Task: estimate the vdW-DF-C09 result for O4Ru [I-42m] (at 3 GPa).
Answer: volume 13.0 Å³/atom

Q: What does vdW-DF3-opt2 give for IrNi2PdSi2 [P4mm]?
A: The volume is 12.5 Å³/atom.

Q: What does PET-MAD-S 1.6 (machine-learned potential) give for Cu2GeTe3 [Imm2] (+2% biaxial strain in the (010) plane)?
A: The volume is 27.6 Å³/atom.

Q: What does HSE12s give for Y2GaAl [P4/mmm]?
A: The volume is 23.2 Å³/atom.

Task: estimate the r²SCAN+rVV10 result for Ti4PdAg [Cmmm].
Answer: volume 16.4 Å³/atom

Task: estimate the PET-OMat-S (machine-learned potential) result for Sr2MnPbTe4 [P2/m].
Answer: volume 34.1 Å³/atom

Q: What does r²SCAN+rVV10 give for AlNbNiRu [F-43m]?
A: The volume is 14.1 Å³/atom.

Q: What does MACE-MPA-0 (machine-learned potential) give for Ca2NbO3 [C2/m]?
A: The volume is 12.7 Å³/atom.

Task: estimate the LDA result for In2GaP2As [I-4m2] (-1.5% biaxial strain in the (001) plane).
Answer: volume 23.8 Å³/atom

Task: estimate the PET-OMAD-S (machine-learned potential) result for AlAs2Ga3P2 [Cmm2].
Answer: volume 21.4 Å³/atom

Q: What does PBEsol give for Ge2Na5 [R-3m]?
A: The volume is 23.5 Å³/atom.

Q: What does HSE06 give for AuCs2H5 [I4mm]?
A: The volume is 23.5 Å³/atom.

Q: What does PET-OMAD-S (machine-learned potential) give for Au3In4 [Cmmm] (remark: doubtful: it relaxed to a cell whose proportions differ from the given one's by over 8%)?
A: The volume is 22.3 Å³/atom.

When unstrained SZn (16-layer polytype, P63mc) is measured, the volume is 19.78 Å³/atom (diffraction).
Q: What does r²SCAN+rVV10 give for SZn [P3m1] (-2% biaxial strain in the (11-20) plane)?
A: The volume is 18.9 Å³/atom.

Q: What does PET-OMat-S (machine-learned potential) give for GeNb2SnZr2 [Cmcm]?
A: The volume is 20.2 Å³/atom.

Task: estimate the r2SCAN result for changchengite (BiIrS).
Answer: volume 19.7 Å³/atom